| crystal | space group | theory | remark | E$_{form}$ [eV per atom] | lab value |
|---|---|---|---|---|---|
| IrNi5 | P-62m | HSE06 | doubtful: it includes the strain energy of another functional's geometry | -0.01 | - |
| Ge$_2$Hg$_3$Ni$_8$Zn$_3$ | #38 | PBEsol | - | -0.06 | - |
| PtTa | #123 | LDA | doubtful: it includes the strain energy of another functional's geometry | -0.68 | - |
| La$_2$NiO$_6$Ti | #148 | HSE06 | not the ground state | -3.13 | - |
| ScGaN2 | R-3m | HSE06 | - | -1.09 | - |
| Ga$_3$NPSb | #8 | GAM | doubtful: it includes the strain energy of another functional's geometry | 0.01 | - |
| Al$_4$Co$_3$FeMn$_4$ | #107 | MACE-MPA-0 (machine-learned potential) | - | -0.29 | - |
| RbCl3 | P-1 | LDA | doubtful: it includes the strain energy of another functional's geometry | -1.18 | - |
| Cu$_2$O$_6$Pb$_3$Sr | #5 | vdW-DF-cx | doubtful: it includes the strain energy of another functional's geometry | -1.40 | - |
| CoPd$_3$Se$_6$ | #148 | rVV10 | doubtful: it includes the strain energy of another functional's geometry | -0.21 | - |
| N$_5$Zr$_4$ | #87 | HSE06 | doubtful: it includes the strain energy of another functional's geometry | -1.67 | - |
| Ba5Ta4O15 | P-3m1 | r²SCAN | - | -3.35 | - |
| Sc2Mn3ZnCd3 | Cm | HSE06 | - | 0.56 | - |
| Y6SiC2I6 | C2/m | SCAN+rVV10 | doubtful: it includes the strain energy of another functional's geometry | -1.37 | - |
| Mn3Pt12Ga | P4/mmm | LDA | doubtful: it includes the strain energy of another functional's geometry | -0.29 | - |
| In2PAs | Pmc21 | MACE-MPA-0+D3(BJ) (machine-learned potential) | - | -0.19 | - |
| Rh$_3$VY$_2$ | #166 | r²SCAN | - | -0.76 | - |
| Mn2PtNi9 | P-3m1 | PBEsol | - | -0.06 | - |
| As$_3$Ga$_7$N$_3$Sb | #146 | HSE06 | - | -0.23 | - |
| tetragonal CaTiO3 | I4/mcm | HSE06 | - | -3.31 | CaTiO3 (Pnma): formation enthalpy -1661 kJ/mol (298 K, Kubaschewski's thermochemical tables) |
| Y4Sb3Bi | Pm-3m | r²SCAN | - | -1.34 | - |
| Ag$_5$CuSn$_6$ | #148 | PET-MAD-S 1.6 (machine-learned potential) | - | 0.10 | - |
| Fe$_4$Mn | #69 | rMS-RPBEl | doubtful: it includes the strain energy of another functional's geometry | 0.05 | - |
| Fe4Pt2Pd3 | C2/m | LDA | doubtful: it includes the strain energy of another functional's geometry | -0.01 | - |
| CN$_4$Nb$_4$Ta | #107 | r²SCAN+SOC | doubtful: it includes the strain energy of another functional's geometry | -1.04 | - |
| S$_4$Se$_2$Sn$_3$ | #156 | r²SCAN+D3(BJ) | - | -0.54 | - |
| BaSSe$_2$ | #113 | HSE06 | - | -1.14 | - |
| C$_2$OZr$_6$ | #58 | r²SCAN | - | -1.13 | - |
| Ge$_4$Mo$_4$TiZr$_3$ | #6 | mBEEF | doubtful: it includes the strain energy of another functional's geometry | -0.61 | - |
| Bf-BTi | - | HSE06 | doubtful: it includes the strain energy of another functional's geometry | -0.93 | BTi (Pnma): formation enthalpy -38.3 kcal/mol, or -0.83 eV/atom (298 K, high-temperature equilibrium) |
| C$_{14}$N$_2$H$_6$SeS | #1 | rVV10 | - | 0.01 | - |
| AgScSe$_4$Ti | #74 | HSE06 | doubtful: it includes the strain energy of another functional's geometry | -1.27 | - |